LaOBr (space group P4/nmm) (on the r2SCAN structure) was studied in HSE06, where its calculated band gap Eg equals 5.3 eV. Experiment gives it a band gap of 5.35 eV (powder, diffuse reflectance).
Within B3LYP, cubic BaB6 (space group Pm-3m, cubic) is found to have a calculated band gap Eg of 1.0 eV.
rock-salt NaCl (space group Fm-3m) (on the r2SCAN structure) was studied in r2SCANh, where its calculated band gap Eg equals 6.7 eV. Experiment gives it a band gap of 8.97 eV.
Cs2Ag2TiS4 (space group P42/mcm) (on the r2SCAN+rVV10 structure) was studied in an optimally tuned hybrid with spin-orbit coupling, where its calculated band gap Eg equals 3.0 eV. As measured, Cs2Ag2TiS4 (P42/mcm) has a band gap of 2.44 eV (optical absorption).